Calculated properties

We ran PBE on potassium trihydrogen selenite (KH3Se2O6) (Pbcn) and found that its a-axis lattice constant is 16.555 Å, its lattice constant b is 6.568 Å and its c-axis length is 6.575 Å. In experiments on AlN (F-43m), a = 4.38 Å (zincblende, 298 K). We ran BLYP on zinc-blende aluminum nitride and found that its a-axis lattice constant is 4.425 Å. Experiment gives MgAl2O4 (Fd-3m) a = 8.083 Å (face-centred cubic). We ran optB88-vdW on MgAl2O4 spinel (Fd-3m) and found that its a-axis lattice constant is 8.139 Å. As measured, Ba2YInTe5 (Cmc21) has a = 4.514, b = 20.087, c = 14.093 Å (153 K, diffraction, on the paper's own axes). When Ba2YInTe5 (Cmc2_1) is calculated with revTPSS, the a-axis lattice constant is 4.558 Å, the lattice constant b is 20.280 Å and the c-axis length is 14.113 Å. In the lab, MoO2 (P21/c) shows a = 4.86, c = 2.79 Å (distorted rutile, rutile-type tetragonal cell of distorted structure, on the paper's own axes). We ran vdW-DF-cx on monoclinic MoO2 (P21/c) and found that its a-axis lattice constant is 5.537 Å, its lattice constant b is 4.870 Å, its c-axis length is 5.625 Å and its β angle is 120.19 deg. Measurements on SiP (Cmc21) find a = 3.526, b = 20.563, c = 13.666 Å (single crystal, 293 K, single-crystal X-ray diffraction, on the paper's own axes). We ran r2SCAN on o-silicon phosphide and found that its a-axis lattice constant is 3.521 Å, its lattice constant b is 20.527 Å and its c-axis length is 14.486 Å. When C12A7 (Ca12Al14O33) (I-4) is calculated with AM05, the a-axis lattice constant is 12.023 Å and the c-axis length is 11.921 Å. When GdB6 (Pm-3m) is measured, a = 4.111 Å (CaB6 type). We ran PBEsol on gadolinium hexaboride (GdB6) (Pm-3m) and found that its a-axis lattice constant is 4.087 Å.